[HSE12s] rhombohedral KBS2 [R-3c]: theoretical minimum direct band gap = 3.866 eV
[HSE] trigonal Cd2ZnS2Te [P3m1]: theoretical minimum direct band gap = 0.533 eV
[HSE] monoclinic Sc5Ga2N7(100) [C2/m], 9.8 Å thick layer: theoretical minimum direct band gap = 2.054 eV
[r2SCAN+D3(BJ)] tetragonal CdCN2(110) [I-42d], 3.4 Å thick layer: theoretical minimum direct band gap = 3.563 eV
[HSE] orthorhombic Fr4RbBr5(100) [Immm], 10.2 Å thick layer: theoretical minimum direct band gap = 4.573 eV
[HISS] tetragonal Ga2SiS(110) [I-42d], 7.8 Å thick layer: theoretical minimum direct band gap = 2.013 eV
[HSE] tetragonal Mg2HgZnS4(100) [I-42m], 14.2 Å thick layer: theoretical minimum direct band gap = 2.865 eV
[HSE] tetragonal Pb3SnSe3Te(110) [P4mm], 12.6 Å thick layer: theoretical minimum direct band gap = 0.803 eV
[r²SCAN] aragonite CaCO3 [Pnma], (001) surface, 4.0 Å film: theoretical minimum direct band gap = 4.742 eV
[HISS] monoclinic SbS2 [C2/m], 2D sheet, 1 monolayer: theoretical minimum direct band gap = 3.238 eV
[HSE] orthorhombic PbO [P212121]: theoretical minimum direct band gap = 3.185 eV [lab value: PbO (P4/nmm): smallest direct gap 2.84 eV (300 K, optical absorption)]
[DFT-LDA] monoclinic In3Ga3Se4Te2 [Cm], 2D sheet, 1 monolayer: theoretical minimum direct band gap = 1.278 eV